First-principles data

In1 N1 V2 (R3m)
functional: SG4
calculated energy band gap: 0.0 eV

SeS (P1)
functional: rMGGAC
average electron effective mass: 0.93 mₑ

Ge1 In2 Mg1 O8 Sb2 (Cm), keeping the MgGeAl<sub>2</sub>In<sub>2</sub>O<sub>8</sub> lattice
functional: GGA-PBEsol
direction-averaged hole mass m<sub>h</sub> (harmonic mean): 1.702 mₑ

In5Ga3P4As4 (Cm)
functional: r²SCAN
mean atomic volume: 25 Å³/atom

Pb1 Pd1 (Cmcm)
functional: HSE06
N(E) within ~0.2 eV of E<sub>F</sub>: 0.433 states/eV per atom
mean carrier speed at the Fermi energy: 10.06 10⁵ m/s

Sn2 V1 (Fddd)
functional: r²SCAN
mean atomic volume: 20 Å³/atom
experiment: volume = 20.24 Å³/atom (diffraction)

Fe1 Ni3 V2 (P4/mmm)
functional: r²SCAN
N(E) within ~0.2 eV of E<sub>F</sub>: 0.690 states/eV per atom
degree of spin polarisation around E<sub>F</sub>: -1.73 %
largest on-site spin moment: 2.849 μ_B

Ge1 S2 Sr1 (P4/mmm)
functional: HSE06
calculated smallest direct gap: 1.170 eV